First-principles data

Crystal & Symmetry & Case & Theory & Remark & Result & measured \\
\hline
orthorhombic Al$_2$In$_2$PSb$_2$As & Pmm2, no. 25 & - & r2SCAN+D4 & - & heat of formation -0.31 eV per atom & - \\
orthorhombic In$_3$GaSb$_3$As & Pmm2, no. 25 & - & optB88-vdW & - & lowest zone-center optical phonon frequency (negative if imaginary) 28.85 cm^-1 & - \\
rutile iridium(IV) oxide & - & - & r2SCAN & - & phonon resistivity ρ$_{ph}$ perpendicular to c at T = 300 K 7.358 μΩ cm; ρ$_{ph}$(300 K) along c 12.21 μΩ cm; electron-phonon coupling parameter 0.166; electron mean free path at 300 K 15.54 nm & resistivity 28 μΩ cm (rutile, single crystal, in the basal plane, 300 K, resistivity), resistivity 49 μΩ cm (rutile, single crystal, along c, 300 K, resistivity) \\
TlKF2 & R-3m & - & HSE06 & - & heat of formation -2.26 eV per atom & - \\
tetragonal barium disulfide (BaS$_2$) & I4/mcm, no. 140 & - & HSE06 & - & theoretical band-gap energy 2.25 eV & BaS2 (C2/c): optical gap 2.7 eV (give or take 0.1, taken as an indirect gap, at room temperature, from a Tauc plot of transmittance, on a polycrystalline film) \\
L12 Pt$_3$Co & - & (001) plane strained biaxially by +3% & PBEsol & - & DOS near E$_F$ (about ±0.2 eV) 1.436 states/eV per atom; average Fermi velocity 3.044 10⁵ m/s; spin polarization around the Fermi energy -42.84 %; largest single-site spin moment (m$_{max}$) 1.984 μ_B; strain energy 23.64 meV per atom; average in-plane stress (tensile positive) 8.304 GPa & unstrained Pt3Co (Pm-3m): ordered moment 1.64 μB (for Co, polarized neutron diffraction) \\
cubic Pd$_3$Hf & Pm$\bar{3}$m, no. 221 & - & PBEsol & - & cell volume per atom 15.5 Å3/atom & Pd3Hf (P63/mmc): volume 15.57 Å³/atom (diffraction) \\
orthorhombic Mo$_3$Co & Immm, no. 71 & uniaxial strain ∥ [001]: +1%, transverse dimensions constant & HSE06 & - & magnetic moment per atom 0.60 μ_B/atom & - \\
SrAg2S2 & I41/amd & -2% uniaxial strain along [110] & PBEsol & - & strain energy 0.991 meV per atom; applied uniaxial stress (σ > 0 for tension) -0.694 GPa & - \\
orthorhombic AlGa$_2$ScN$_4$ & Cmmm, no. 65 & (010) plane strained biaxially by +1% & r2SCAN & - & lowest zone-center optical phonon frequency (negative if imaginary) 115.1 cm^-1 & - \\
Ca2AsN3 & Cmc21 & - & PBEsol & - & shear sound speed (polycrystalline) 3.607 km s⁻¹; θ$_D$ from the mean sound velocity 488.1 K & - \\
VO2F & Imma & - & HSE06 & - & theoretical direct band gap 1.418 eV & - \\
full-Heusler NbFe2Al & Fm-3m & -2% biaxial strain in the (110) plane & OFR2 & - & theoretical direct band gap 0.153 eV & - \\
monoclinic TaLu$_2$KO$_6$ & C2/m, no. 12 & - & HSE06 & - & cell volume per atom 13.6 Å3/atom & - \\
cubic Pt$_7$Sb & Fm$\bar{3}$m, no. 225 & - & PBEsol & - & DOS near E$_F$ (about ±0.2 eV) 1.095 states/eV per atom & - \\
cubic trisodium antimonide & Fm$\bar{3}$m, no. 225 & +2.25% biaxial (001) strain at constant perpendicular cell length & HSE06 & - & theoretical band-gap energy 0.93 eV & Na3Sb (hexagonal, Na3As type, P63/mmc): band gap 1.1 eV (n-type) \\
orthorhombic SnAg$_2$GeTe$_4$ & Fmm2, no. 42 & - & PBEsol & - & DOS near E$_F$ (about ±0.2 eV) 0.126 states/eV per atom; G$_{Hill}$ 11.88 GPa; Young's modulus E in the Hill approximation 31.98 GPa; Poisson's ratio from the Hill-averaged bulk and shear moduli 0.346; longitudinal sound velocity v$_l$ (polycrystalline) 2.882 km s⁻¹; shear sound speed (polycrystalline) 1.398 km s⁻¹ & - \\
cubic TiAg$_3$NaS$_4$ & P$\bar{4}$3m, no. 215 & - & evGW0@PBEsol & - & theoretical direct band gap 2.840 eV & - \\
tetragonal ordered AlP$_{0.4}$As$_{0.6}$ & I$\bar{4}$m2, no. 119 & - & PBEsol & - & lowest zone-center optical phonon frequency (negative if imaginary) 74.46 cm^-1; average electronic part of the relative permittivity 9.008; lattice thermal conductivity at 300 K, averaged over x, y and z 35.86 W m-1 K-1; in-plane (⊥ c) lattice thermal conductivity at 300 K 42.27 W m-1 K-1; mean phonon thermal conductivity κ$_{ph}$ at 300 K, excluding phonon-isotope scattering 35.86 W m-1 K-1; long-wavelength index of refraction (isotropic average) 3.001 & - \\
monoclinic Pb$_4$SeS$_2$Te & C2/m, no. 12 & - & HSEsol & doubtful & hole eff. mass (directional harmonic avg.) 0.117 m0 & - \\
BeIn2SnAs2P2 & C2 & at 3 GPa & HISS+SOC & without LO-TO splitting & ω$_{max}$(Γ) 575 cm^-1 & - \\
NiCuBi2 & P-3m1 & - & LDA & without LO-TO splitting & ω$_{max}$(Γ) 205 cm^-1 & - \\
cubic CdO2 & Pa-3 & -2.4% biaxial strain in the (110) plane & r2SCAN & - & strain energy 7.331 meV per atom; average in-plane stress (tensile positive) -3.896 GPa & - \\
Ag4O3 & I41/amd & on the lattice of Cu4O3 & PBEsol & without LO-TO splitting & ω$_{max}$(Γ) 896 cm^-1 & - \\